First-principles data

At the DFT-r2SCAN level, Pt5ZnAs (P4/mmm) shows a volume of 16 Å³/atom.

According to r2SCAN+rVV10, HfTiInN (hafnium titanium indium nitride) (P-3m1, no. 164) has an energy of formation of -1.2 eV/atom.

At the r2SCAN+rVV10 level, IrSb3 (Im-3) shows a shear modulus of 70 GPa and a Young's modulus of 173 GPa.

According to DFT-HSE06, CaBi2Ta2O9 (calcium bismuth tantalate) (Cmc2_1, no. 36) has a computed band gap of 4.2 eV.

At the DFT-r2SCAN level, SrRh6Sb4 (strontium rhodium antimonide) (P-6m2, no. 187) shows a shear modulus of 56 GPa and a Young's modulus of 150 GPa.

At the DFT-r2SCAN level, Li2Pd2H (lithium palladium hydride) (P4/mmm, no. 123) shows a density of 6.58 g/cm³, an energy above competing phases of 33 meV/atom, a cohesive energy of 3.13 eV/atom and a states at Fermi level of 0.27 per eV per atom.

At the RPBE level, the (101) surface of Fe4Al3Si (iron aluminum silicide) (I4/mmm, no. 139) (slab: large) shows an adsorption energy of O by RPBE of -0.642 eV.

At the DFT-r2SCAN level, Mn2Pt5Ge (Pbam) shows a largest atomic moment of 4.15 μB, a magnetisation of 0.00 T, a size of the spin polarisation at Fermi level of 0.00 % and a lead of parallel spins over the best other order of -43 meV per magnetic atom.

According to DFT-r2SCAN, intermetallic NiGaSn (Cmce, no. 64) has a shear modulus of 54 GPa and a Young's modulus of 139 GPa.

According to DFT-r2SCAN, intermetallic Fe4Ni3 (P-1, no. 2) has a density of 8.41 g/cm³, an energy above competing phases of 30 meV/atom, a cohesive energy of 4.71 eV/atom and a states at Fermi level of 0.69 per eV per atom.

According to HSEsol, HgZn16Be15Te32 (mercury zinc beryllium telluride) (I-4m2, no. 119) has a volume of 25 Å³/atom.

Experimentally, CuGaO2 (R-3m) has a band gap of 2.55 eV (powder, optical absorption). At the DFT-HSE06 level, delafossite copper gallium oxide (R-3m, no. 166) shows a computed band gap of 2.5 eV.

At the DFT-r2SCAN level, LuRh3C (Pm-3m) shows a density of 11.78 g/cm³, an energy above competing phases of 27 meV/atom, a cohesive energy of 6.24 eV/atom and a states at Fermi level of 0.08 per eV per atom.

At the DFT-r2SCAN level, the (101) surface of Nb5Ga2Sb (niobium gallium antimonide) (I4/mcm, no. 140) shows a surface energy of 2.3 J/m2.

According to DFT-r2SCAN, Sn5W8O22 (tin tungsten oxide) (P6_3/m, no. 176) has a density of 8.31 g/cm³, an energy above competing phases of 6 meV/atom and a cohesive energy of 6.04 eV/atom.

According to DFT-r2SCAN, ordered DySe0.5S0.5 (R3m, no. 160) has a volume of 22 Å³/atom.

When In0.5Ga0.5N (alloy, wurtzite, P63mc) is measured, the band gap is 1.75 eV (film, 295 K, optical absorption). According to G₀W₀@r2SCAN, InGaN2 (Pmc21) (start: r²SCAN) has a least direct gap by G0W0 from r2SCAN of 1.65 eV and an excess of the least direct gap over the band gap by G0W0 from r2SCAN of 0.00 eV.

According to DFT-r2SCAN, Nb5Ni4P4 (niobium nickel phosphide) (I4/m, no. 87) has an elongation of the equilibrium shape of 1.05, a flatness of the equilibrium shape of 1, a share of the equilibrium shape on its main form of face of 25 %, a mean surface energy of the equilibrium shape of 2.18 J/m², a formation energy of a 5 nm particle of -0.700 eV per atom and a sphericity of the equilibrium shape of 0.96.

According to DFT-r2SCAN, Cu2HgSiSe2S2 (C2, no. 5) has a computed band gap of 0.4 eV.

According to DFT-r2SCAN, the (111) surface of L12 HoAl3 has a work function of 4.2 eV.

At the DFT-r2SCAN level, CoRhAs (Pnma) shows a net moment of 0.3 μB/atom.

At the DFT-r2SCAN level, BaBi2Nb2O9 (barium bismuth niobate) (Cmc2_1, no. 36) shows a volume of 14 Å³/atom.

At the r2SCAN+rVV10 level, MgZn2S3 (Cmc21) shows a flatness of the equilibrium shape of 1.05, a mean surface energy of the equilibrium shape of 0.74 J/m² and a formation energy of a 5 nm particle of -1.063 eV per atom.

At the DD-RSH-CAM with spin-orbit coupling level, CdZnGe2P4 (I-4) shows a computed band gap of 1.9 eV.

According to r2SCAN+rVV10, Cu2MgSiSe2S2 (Pmn2_1, no. 31) has a density of 4.18 g/cm³, an energy above competing phases of 22 meV/atom and a cohesive energy of 4.04 eV/atom.

According to band alignment (HSE06, as a correction to r2SCAN+rVV10), the (111) surface of Cs2NaAsBr6 (Fm-3m, no. 225) (remark: about 1.0 eV more on a face of like energy) has a margin for making oxygen at pH 7 by HSE06 of 0.38 eV.

At the r2SCAN+rVV10 level, GdZnSi (gadolinium zinc silicide) (P-6m2, no. 187) (face: (0 0 1)) shows a surface energy of the lowest termination of (001) of 1.63 J/m² and a work function of the lowest termination of (001) of 3.60 eV.

At the HSE06, as a correction to r2SCAN+rVV10 level, the (11-20) surface of HgCd4Te5 (R3m) shows an ionisation energy by HSE06 of 5.51 eV and an electron affinity by HSE06 of 4.38 eV.

According to DFT-r2SCAN, Ti6ON2 (P4_2/mnm, no. 136) has an energy of formation of -1.6 eV/atom.

According to r2SCANh, LuAg8Zn16Al7O32 (I-42m, no. 121) has an energy of formation of -1.8 eV/atom.

At the DFT-r2SCAN level, CuGa7Si8O28 (P1, no. 1) shows a volume of 11 Å³/atom.

According to the study of a defect (r2SCAN+rVV10, against HSE06's band edges), Co on Si's site in Ge2SiSe6 (C2/c) has a defect's formation energy in mid-gap, under the growth that favours it of 1.13 eV and a defect's formation energy in mid-gap on its cheapest site, under the growth that favours it of 1.13 eV.